DFT results

In3AlP2Sb2 (P3m1), +0.5% biaxial strain in the (10-10) plane; B3PW91 (remark: doubtful); calculated smallest direct gap: 0.555 eV
kesterite-type ZnCu<sub>2</sub>GeTe<sub>4</sub>, +0.5% [001] uniaxial strain; HSE12; calculated smallest direct gap: 1.004 eV
Cs2SnPbSe6 (P1); MN15; calculated smallest direct gap: 2.583 eV
WMoS3Te, sheet, +1.6% biaxial strain in its plane; optB88-vdW; calculated smallest direct gap: 1.312 eV
C<sub>6</sub>H<sub>10</sub>O<sub>3</sub> (P3<sub>2</sub>), P = 2 GPa; r²SCAN+D3(BJ); calculated smallest direct gap: 4.944 eV
Al<sub>3</sub>N<sub>2</sub>P (Cmc2<sub>1</sub>); GW (G0W0@r²SCAN); calculated smallest direct gap: 3.984 eV
CH<sub>3</sub>BrClF (Pnma); DFT-LDA; calculated smallest direct gap: 2.482 eV
C12H8AgN5Te3 (C2); HSE06+D3(BJ); calculated smallest direct gap: 1.185 eV; hole mass (harmonic mean over directions): 0.658 m_e
skippenite (Bi<sub>2</sub>Se<sub>2</sub>Te) (R-3m), under biaxial strain of +4.5% in the (11-20) plane, other dimensions fixed; r2SCAN meta-GGA; calculated smallest direct gap: 1.230 eV; vs experiment: unstrained Bi2Se2Te (alloy, R-3m): band gap 0.25 eV (ARPES at 10-80 K)
monoclinic copper germanium sulfide (Cc), [001], [010] shear strain component = +3.38%; HSE06 hybrid DFT; calculated smallest direct gap: 1.425 eV; energy relative to the unstrained cell: 2.586 meV/atom; shear stress: 1.332 GPa; vs experiment: unstrained Cu2GeS3 (Cc): band gap 1.59 eV (exciton photoluminescence)
CdK<sub>4</sub>AsP (R3m); HSE06@PBE; calculated smallest direct gap: 1.402 eV
AgYSe<sub>2</sub> (C2/m); DFT (PBEsol); calculated smallest direct gap: 1.563 eV
stannite copper zinc germanium sulfide (I-42m); HSE03; calculated smallest direct gap: 1.547 eV; vs experiment: band gap 2.25 eV (stannite, 300 K, direct)
SnAl<sub>2</sub>SrO<sub>6</sub> (P-3m1); DFT-LDA; calculated smallest direct gap: 1.453 eV
Sc2O3 (C2/m), +3.6% shear strain between [001] and [010]; HSE06 hybrid DFT; calculated smallest direct gap: 5.708 eV; vs experiment: unstrained Sc2O3 (bixbyite, Ia-3): band gap 6.3 eV
BiAuTe (C2/c), +0.8% isotropic strain within the (001) plane; DFT (PBEsol); calculated smallest direct gap: 0.452 eV
C8H4N2S2 (P21/c), at 3 GPa; rVV10; calculated smallest direct gap: 2.643 eV
chalcopyrite copper aluminum disulfide (I-42d), [100], [001] shear strain component = +4.5%; r2SCAN meta-GGA; calculated smallest direct gap: 2.274 eV; vs experiment: unstrained CuAlS2 (chalcopyrite, I-42d): band gap 3.35 eV
BaSi<sub>2</sub> (barium disilicide) (P4<sub>3</sub>32), -1.2% isotropic strain within the (001) plane; GW (G0W0@r²SCAN) (remark: doubtful); calculated smallest direct gap: 0.334 eV; vs experiment: BaSi2 (Pnma): smallest direct gap 1.39 eV (film, 500 nm, 295 K, direct absorption edge from photocurrent spectrum)
Be<sub>3</sub>Mg<sub>4</sub>S<sub>6</sub>Se (R3m); DFT (PBEsol); calculated smallest direct gap: 3.027 eV
Mo3WS12 (Cm); LC-ωPBE; calculated smallest direct gap: 6.013 eV; median energy of the optical transitions: 9.327 eV
KNaLiAg3P2 (No. 160), with the lattice vectors of KNaLiAu3P2; DFT (PBEsol); calculated smallest direct gap: 0.660 eV
BiYCs<sub>2</sub>S<sub>4</sub> (P2/m); PBE0; calculated smallest direct gap: 3.679 eV
Bi<sub>2</sub>TeO<sub>6</sub> (Cmce); DFT-LDA; calculated smallest direct gap: 1.265 eV